SiGe3O8 (P3m1) was studied in LDA, where its calculated bandgap energy equals 2.98 eV.

Within PBE, InGaO3 (R32) is found to have a calculated bandgap energy of 1.38 eV. Experimentally, InGaO3 (β-Ga2O3 type, C2/m) has a band gap of 3.3 eV (approximate).

Within PBEsol, the (11-20) surface of PdTeSe (P3m1) (9.7 Å film) is found to have a calculated bandgap energy of 0.00 eV.

The (110) surface of Nb2SiC (P4/mmm) (7.3 Å film) was studied in PBE, where its calculated bandgap energy equals 0.00 eV.

Within PBEsol, the (0001) facet of BaPb3 intermetallic (R-3m) (5.7 Å slab) is found to have a calculated bandgap energy of 0.00 eV. In experiments on bulk BaPb3 (R-3m), the band gap is 0 eV (a metal, no gap).

Within r2SCAN, C1 N4 Ti4 V1 (Immm) is found to have a calculated bandgap energy of 0.00 eV.

Within HSE06@PBE, the Al1 B2 N3 (010) surface (Cm) (6.6 Å slab) is found to have a calculated bandgap energy of 3.42 eV.

A two-dimensional structure of iron niobium selenide FeNbSe4 (Cm) (2 layers thick) was studied in PBE+D3(BJ) (remark: doubtful), where its calculated bandgap energy equals 0.00 eV.

the Ruddlesden-Popper Ba2PbO4 (001) surface (20.1 Å slab) was studied in HSE06@PBE, where its calculated bandgap energy equals 2.10 eV. As measured, bulk Ba2PbO4 (tetragonal, I4/mmm) has a band gap of 1.7 eV (powder).

CuPt-ordered GaAlAs2 was studied in HSEsol, where its calculated bandgap energy equals 1.40 eV.

the θ-Al2Cu (100) surface (6.1 Å slab) was studied in PBE, where its calculated bandgap energy equals 0.00 eV. Experimentally, bulk Al2Cu (Al2Cu type, I4/mcm) has a band gap of 0 eV (a metal, no gap).

The (001) surface of CoGa2 (P4/mmm) (5.7 Å film) was studied in vdW-DF-cx, where its calculated bandgap energy equals 0.00 eV.

Within WC, C3 Si5 (P-43m) is found to have a calculated bandgap energy of 0.00 eV.

Within PBEsol, B2 HfRu is found to have a calculated bandgap energy of 0.00 eV.

Within r2SCAN, RhNiAl2 intermetallic (P4/mmm) is found to have a calculated bandgap energy of 0.00 eV.

Mg3HgSTe3 (P3m1) was studied in PBEsol, where its calculated bandgap energy equals 0.59 eV.